Computed values

Compound	Symmetry	Case	Theory	Remark	Result	experimental value
Li4GeO4	P-1	-	MACE-MPA-0 (machine-learned potential)	-	bulk modulus 73 GPa	-
WC	R3m	-3.6% biaxial strain in the (0001) plane	rev-vdW-DF2	-	density of states within about 0.2 eV of the Fermi level 0.362 states/eV per atom; mean Fermi velocity 4.502 10⁵ m/s; energy relative to the unstrained cell 64.65 meV/atom; mean in-plane stress, positive in tension -29.38 GPa	-
GaAlO<sub>3</sub>	Cm, monoclinic	+1.5% biaxial strain in the (001) plane	PBE0@PBE	-	theoretical band gap 5.56 eV	GaAlO3 (alloy, R-3c): band gap = 6.45 eV (film, XPS energy-loss onset)
RuNi	P4/mmm, tetragonal	+1.5% shear strain between [001] and [100]	r2SCAN	-	lowest optical phonon at the zone centre (negative if imaginary) 182.0 cm⁻¹	-
corundum-type V2O3	R-3c	spins alternating (10-10) planes	WC	doubtful: it includes the strain energy of another functional's geometry	energy relative to the ferromagnetic start 19.99 meV per V atom	-
Pt	-	-	TPSS	-	bulk modulus 272 GPa	bulk modulus = 273 GPa (300 K, isothermal, Vinet equation-of-state fit to shock and static data)
ordered Hf<sub>0.5</sub>Ti<sub>0.5</sub>O<sub>2</sub>	Pmmm, orthorhombic	+1.5% uniaxial strain along [010]	rSCAN	-	hole mass (harmonic mean over directions) 2.306 m_e; energy relative to the unstrained cell 3.153 meV/atom; uniaxial stress, positive in tension 6.181 GPa	-
MnCo<sub>4</sub>Ni<sub>3</sub>	P-4m2, tetragonal	-	MEAM (force field)	-	volume 11.1 Å³/atom	-